compound & symmetry & case & experimental value & theory & result \\
\hline
Co$_{2}$AlO$_{4}$ & No. 74 & - & - & r2SCAN & formation energy -2.05 eV atom⁻¹ \\
Ti$_{3}$P & No. 86 & - & - & r2SCAN & modulus of rigidity (G) 87 GPa; modulus of elasticity in tension 219 GPa \\
Sc$_{5}$O$_{6}$(11$\bar{1}$) slab & No. 12 & - & - & r2SCAN & surface energy σ 1.32 J/m² \\
MgAs$_{2}$ & No. 98 & - & - & HSE06 & calculated smallest direct gap 1.49 eV; bandgap calculated with spin–orbit coupling (SOC) 1.47 eV \\
Co$_{3}$Ga$_{2}$Ge$_{2}$ & No. 71 & - & - & PBEsol+DMFT at 600 K with a fixed double counting & relative DMFT spectral weight of the magnetic ions at the poorer gap edge (taken as 0 for no gap or a gap set by a wide band) 0.00 % \\
juangodoyite Na$_{2}$Cu(CO$_{3}$)$_{2}$ & - & - & volume = 11.52 Å³/atom (120 K, diffraction) & r²SCAN+rVV10 & V/N 11.3 Å³ per atom \\
TiVW$_{2}$(210) slab & No. 225 & - & - & r2SCAN & WF 4.12 eV \\
Y$_{2}$MnFeO$_{6}$ & No. 14 & - & - & r2SCAN & modulus of rigidity (G) 83 GPa; modulus of elasticity in tension 218 GPa \\
lithium scandate (LiScO$_{2}$) & No. 141 & - & - & G₀W₀@r²SCAN & calculated direct bandgap E$_{g}$,dir (G0W0 with SOC) 6.78 eV; calculated energy of the minimum direct gap above E$_{g}$ in G₀W₀ with SO coupling 0.00 eV \\
EuSnI4 & P2/m & - & - & HSE06 & calculated band-gap energy 2.55 eV \\
ZnMo$_{2}$O$_{4}$ & No. 227 & start: HSE06 & - & spin-polarised G₀W₀@HSE06 & height of the lowest empty d state above the conduction band bottom from one-shot GW on top of HSE06 0.03 eV \\
Mn$_{6}$Co$_{5}$Ga & No. 65 & - & - & r2SCAN & net magnetic moment μ 2.26 μB/atom \\